{"compound": "CdZnSe2", "space_group": "P3m1", "method": "vdW-DF-cx", "C33 [GPa]": 99.32, "C44 [GPa]": 15.00}
{"compound": "hexagonal boron nitride", "method": "rev-vdW-DF2", "C33 [GPa]": 36.18, "C44 [GPa]": 3.91, "measured": "C33 32 GPa (hexagonal), C44 2.52 GPa (hexagonal, pyrolytic)"}
{"compound": "BInSb2", "space_group": "No. 160", "method": "optB88-vdW", "C33 [GPa]": 109.5, "C44 [GPa]": 22.88, "Poisson's ratio from the Hill-averaged bulk and shear moduli": 0.303, "empirically estimated Vickers hardness [GPa]": 3.294, "polycrystalline longitudinal elastic wave velocity vl [km/s]": 3.725, "polycrystalline transverse sound velocity [km/s]": 1.980}
{"compound": "CTe2Ti2", "space_group": "No. 139", "method": "DFT-LDA", "C33 [GPa]": 48.69, "C44 [GPa]": 21.71, "Poisson's ratio from the Hill-averaged bulk and shear moduli": 0.276}
{"compound": "AlCu2GaO4", "space_group": "No. 164", "method": "BLYP", "C33 [GPa]": 461.6, "C44 [GPa]": 32.51, "Poisson's ratio from the Hill-averaged bulk and shear moduli": 0.309, "polycrystalline longitudinal elastic wave velocity vl [km/s]": 6.597, "polycrystalline transverse sound velocity [km/s]": 3.465, "θD from the mean sound velocity [K]": 514.7}
{"compound": "BaSnO2Se", "space_group": "P4/mmm", "method": "DFT (PBE)", "C33 [GPa]": 132.1, "C44 [GPa]": 27.57, "Poisson's ratio from the Hill-averaged bulk and shear moduli": 0.246, "polycrystalline longitudinal elastic wave velocity vl [km/s]": 4.747, "polycrystalline transverse sound velocity [km/s]": 2.755, "θD from the mean sound velocity [K]": 335.3}
{"compound": "Cu2GaInO4", "space_group": "No. 164", "method": "DFT (PBE)", "C33 [GPa]": 368.4, "C44 [GPa]": 23.16, "Poisson's ratio from the Hill-averaged bulk and shear moduli": 0.355, "polycrystalline longitudinal elastic wave velocity vl [km/s]": 5.537, "polycrystalline transverse sound velocity [km/s]": 2.622, "θD from the mean sound velocity [K]": 374.9}
{"compound": "Cd2MgO3", "space_group": "No. 156", "method": "DFT (PBE)", "C33 [GPa]": 179.5, "C44 [GPa]": 18.73, "Poisson's ratio from the Hill-averaged bulk and shear moduli": 0.384, "polycrystalline longitudinal elastic wave velocity vl [km/s]": 4.868, "polycrystalline transverse sound velocity [km/s]": 2.110, "θD from the mean sound velocity [K]": 286.1}
{"compound": "Mg6Zn2BN", "space_group": "P4/mmm", "method": "DFT (r2SCAN)", "C33 [GPa]": 129.9, "C44 [GPa]": 23.26}
{"compound": "AgGe2Lu2", "space_group": "No. 127", "method": "DFT (PBEsol)", "C33 [GPa]": 152.1, "C44 [GPa]": 74.04, "Poisson's ratio from the Hill-averaged bulk and shear moduli": 0.247, "polycrystalline longitudinal elastic wave velocity vl [km/s]": 4.059, "polycrystalline transverse sound velocity [km/s]": 2.352, "θD from the mean sound velocity [K]": 285.9}
{"compound": "Hf2N2Te", "space_group": "No. 164", "method": "DFT (PBEsol)", "C33 [GPa]": 243.4, "C44 [GPa]": 86.13, "Poisson's ratio from the Hill-averaged bulk and shear moduli": 0.285, "polycrystalline longitudinal elastic wave velocity vl [km/s]": 4.897, "polycrystalline transverse sound velocity [km/s]": 2.687, "θD from the mean sound velocity [K]": 354.5}
{"compound": "wurtzite AlN", "space_group": "P63mc", "method": "DFT-LDA", "C33 [GPa]": 368.8, "C44 [GPa]": 119.3, "Poisson's ratio from the Hill-averaged bulk and shear moduli": 0.240, "empirically estimated Vickers hardness [GPa]": 19.32, "polycrystalline longitudinal elastic wave velocity vl [km/s]": 10.56, "polycrystalline transverse sound velocity [km/s]": 6.177, "measured": "C33 390 GPa, C44 124.6 GPa (single crystal, ultrasonic pulse-echo), Poisson's ratio 0.25 (ceramic, hot-pressed), Knoop hardness 1200 kgf/mm² (ceramic, 100 g load), longitudinal speed of sound 10.7 km/s (ceramic, density 3.23 g/cm3), transverse speed of sound 6.27 km/s (ceramic, density 3.23 g/cm3)"}
{"compound": "As2Ga3P", "space_group": "No. 156", "method": "DFT-LDA", "C33 [GPa]": 162.2, "C44 [GPa]": 43.58}
{"compound": "CuAu-ordered GaSb0.5As0.5", "space_group": "No. 115", "method": "DFT (r2SCAN)", "C33 [GPa]": 99.18, "C44 [GPa]": 45.95, "Poisson's ratio from the Hill-averaged bulk and shear moduli": 0.238, "empirically estimated Vickers hardness [GPa]": 5.828, "polycrystalline longitudinal elastic wave velocity vl [km/s]": 4.555, "polycrystalline transverse sound velocity [km/s]": 2.671}
{"compound": "AsGaInSb", "space_group": "No. 160", "method": "PBE+D3(BJ)", "C33 [GPa]": 95.33, "C44 [GPa]": 22.48, "Poisson's ratio from the Hill-averaged bulk and shear moduli": 0.297, "empirically estimated Vickers hardness [GPa]": 3.430, "polycrystalline longitudinal elastic wave velocity vl [km/s]": 3.812, "polycrystalline transverse sound velocity [km/s]": 2.048}
{"compound": "rubidium graphite", "space_group": "No. 191", "method": "DFT (PBEsol)", "C33 [GPa]": 44.24, "C44 [GPa]": 4.69}
{"compound": "HgZn3S4", "space_group": "P3m1", "method": "DFT (PBE)", "C33 [GPa]": 125.8, "C44 [GPa]": 22.87, "Poisson's ratio from the Hill-averaged bulk and shear moduli": 0.316, "polycrystalline longitudinal elastic wave velocity vl [km/s]": 4.420, "polycrystalline transverse sound velocity [km/s]": 2.292, "θD from the mean sound velocity [K]": 273.6}
{"compound": "α-cristobalite SiO2", "space_group": "P41212", "method": "r2SCAN+SOC", "C33 [GPa]": 46.82, "C44 [GPa]": 75.36, "measured": "C33 42.4 GPa (single crystal, Brillouin scattering), C44 67.2 GPa (Brillouin scattering)"}
{"compound": "TaAs", "space_group": "P-62m", "method": "DFT (PBEsol)", "C33 [GPa]": 249.2, "C44 [GPa]": 70.97, "Poisson's ratio from the Hill-averaged bulk and shear moduli": 0.368, "polycrystalline longitudinal elastic wave velocity vl [km/s]": 4.324, "polycrystalline transverse sound velocity [km/s]": 1.978, "θD from the mean sound velocity [K]": 245.1}
{"compound": "N3TiV2", "space_group": "No. 139", "method": "DFT (PBEsol)", "C33 [GPa]": 593.3, "C44 [GPa]": 118.5, "Poisson's ratio from the Hill-averaged bulk and shear moduli": 0.275, "polycrystalline longitudinal elastic wave velocity vl [km/s]": 9.462, "polycrystalline transverse sound velocity [km/s]": 5.269, "θD from the mean sound velocity [K]": 847.4}
{"compound": "SSb2SeTe", "space_group": "No. 160", "method": "PBE+D3", "C33 [GPa]": 44.42, "C44 [GPa]": 27.96, "Poisson's ratio from the Hill-averaged bulk and shear moduli": 0.238}
{"compound": "rhombohedral CsGeCl3", "space_group": "R3m", "system": "on the lattice of CsGeBr3", "method": "DFT (PBEsol)", "C33 [GPa]": 9.07, "C44 [GPa]": 7.03, "polycrystalline longitudinal elastic wave velocity vl [km/s]": 1.899, "polycrystalline transverse sound velocity [km/s]": 1.242, "θD from the mean sound velocity [K]": 126.3}
{"compound": "niobium phosphide", "space_group": "No. 187", "method": "DFT (r2SCAN)", "C33 [GPa]": 408.5, "C44 [GPa]": 184.1}
{"compound": "CoIr2Si6", "space_group": "No. 139", "method": "DFT (PBE)", "C33 [GPa]": 230.9, "C44 [GPa]": 54.35}
{"compound": "indium monosulfide", "space_group": "No. 194", "method": "DFT-LDA", "C33 [GPa]": 44.23, "C44 [GPa]": 11.06, "Poisson's ratio from the Hill-averaged bulk and shear moduli": 0.279}
{"compound": "Ga2AlN3", "space_group": "P3m1", "method": "DFT (PBE)", "C33 [GPa]": 385.9, "C44 [GPa]": 92.40, "Poisson's ratio from the Hill-averaged bulk and shear moduli": 0.251, "empirically estimated Vickers hardness [GPa]": 16.24, "polycrystalline longitudinal elastic wave velocity vl [km/s]": 7.988, "polycrystalline transverse sound velocity [km/s]": 4.608}
{"compound": "wurtzite gallium nitride", "space_group": "No. 186", "method": "DFT (PBEsol)", "C33 [GPa]": 380.9, "C44 [GPa]": 91.08, "Poisson's ratio from the Hill-averaged bulk and shear moduli": 0.262, "empirically estimated Vickers hardness [GPa]": 16.12, "polycrystalline longitudinal elastic wave velocity vl [km/s]": 7.356, "polycrystalline transverse sound velocity [km/s]": 4.181, "measured": "C33 398 GPa (single crystal, 300 K), C44 105 GPa (wurtzite, single crystal, bulk), Poisson's ratio 0.23 (biaxial strain, survey of literature data, x-ray lattice strain), Knoop hardness 10.8 GPa (wurtzite, 300 K), longitudinal speed of sound 8 km/s (wurtzite), transverse speed of sound 4.444 km/s (single crystal, average of measured single-crystal elastic constants)"}
{"compound": "CaAl2Si2-type As2BaCd2", "method": "DFT (PBE)", "C33 [GPa]": 76.06, "C44 [GPa]": 23.16, "Poisson's ratio from the Hill-averaged bulk and shear moduli": 0.252, "polycrystalline longitudinal elastic wave velocity vl [km/s]": 3.638, "polycrystalline transverse sound velocity [km/s]": 2.094, "θD from the mean sound velocity [K]": 227.2}
{"compound": "ordered W0.5Mo0.5Te2", "space_group": "No. 187", "method": "DFT-LDA", "C33 [GPa]": 52.36, "C44 [GPa]": 26.00, "Poisson's ratio from the Hill-averaged bulk and shear moduli": 0.176}
{"compound": "Ba2O6ScTa", "space_group": "No. 123", "method": "DFT (PBEsol)", "C33 [GPa]": 272.8, "C44 [GPa]": 89.01, "Poisson's ratio from the Hill-averaged bulk and shear moduli": 0.240, "polycrystalline longitudinal elastic wave velocity vl [km/s]": 6.400, "polycrystalline transverse sound velocity [km/s]": 3.744, "θD from the mean sound velocity [K]": 515.2}
{"compound": "Cd3SeTe2", "space_group": "No. 119", "method": "DFT (PBEsol)", "C33 [GPa]": 54.43, "C44 [GPa]": 20.30, "Poisson's ratio from the Hill-averaged bulk and shear moduli": 0.354, "polycrystalline longitudinal elastic wave velocity vl [km/s]": 3.328, "polycrystalline transverse sound velocity [km/s]": 1.581, "θD from the mean sound velocity [K]": 166.5}
{"compound": "magnesium fluoride", "space_group": "No. 194", "method": "DFT (PBEsol)", "C33 [GPa]": 327.3, "C44 [GPa]": 21.52}